First-principles data

DD-PBE0 gives Hg2Zn5S7 (space group I-4m2) (-1% biaxial strain in the (001) plane) a calculated minimum direct band gap of 1.754 eV.
r²SCAN50 gives B2 CaTe a calculated minimum direct band gap of 2.484 eV.
HSEsol gives beta-PbO (space group Pbcm, orthorhombic) a calculated minimum direct band gap of 3.375 eV. In the lab, PbO (P4/nmm) shows a smallest direct gap of 2.84 eV (300 K, optical absorption).
HSEsol gives MgZn2Te3 (space group Imm2) a calculated minimum direct band gap of 2.458 eV.
HSE12s predicts that BaCa2NP (space group P4/mmm) (at 4.5 GPa) has a calculated minimum direct band gap of 0.443 eV.
HSE06 gives Lu2Si2O7 (space group C2/m) (+2.25% shear strain between [001] and [010]) a calculated minimum direct band gap of 6.501 eV, an elastic strain energy of 1.601 meV per atom and a shear stress σ_s of 1.807 GPa. In experiments on unstrained Lu2Si2O7 (C2/m), the optical gap is 7.15 eV (10 K, exciton peak in synchrotron VUV luminescence excitation).
HSE06+D3(BJ) gives MoF6 (space group Pnma, orthorhombic) (uniaxial [001] strain of +0.75%) a calculated minimum direct band gap of 5.785 eV.
HSE06 predicts that MoS2 (space group P-6m2, hexagonal) (under an applied pressure of 2 GPa) has a calculated minimum direct band gap of 2.155 eV, a m_h* (harmonic average over directions) of 0.692 m_e and a median energy of optical transitions of 4.675 eV. As measured, MoS2 (2H, P63/mmc) at ambient pressure has a hole mass of 0.8 m_e (in the basal plane, 20 K, ARPES).
HSE06+D3 gives CH7N7O4 (space group Pc, monoclinic) a calculated minimum direct band gap of 3.917 eV.
HSE06 gives Ga3In2P2Sb3 (space group I-4m2, tetragonal) a calculated minimum direct band gap of 0.344 eV.
MGGAC gives orthorhombic CsPbBr3 (space group Pnma, orthorhombic) a calculated minimum direct band gap of 3.765 eV.
LDA predicts that Cs2PtTeO6 (space group P-3m1, trigonal) has a calculated minimum direct band gap of 3.021 eV.
r²SCAN predicts that tetragonal HfO2 (uniaxial [110] strain of -1.6%) has a calculated minimum direct band gap of 5.292 eV. Experiment gives unstrained HfO2 (phase not stated) a smallest direct gap of 5.9 eV.
HSE06 gives PbO2 (space group Pnma, orthorhombic) (uniaxial [010] strain of +1%) (remark: doubtful) a calculated minimum direct band gap of 0.567 eV.
HSE06 gives ZrMnIrGe (space group F-43m, cubic) a calculated minimum direct band gap of 1.800 eV, a Hill shear modulus of 105.8 GPa, a Young's modulus E in the Hill approximation of 272.5 GPa, an elastic stiffness c11 of 351.1 GPa, an elastic stiffness c12 of 145.3 GPa and an elastic stiffness c44 of 107.8 GPa.
evGW0@r²SCAN predicts that Cd3Zn3TeS3Se2 (space group Cm, monoclinic) has a calculated minimum direct band gap of 1.894 eV.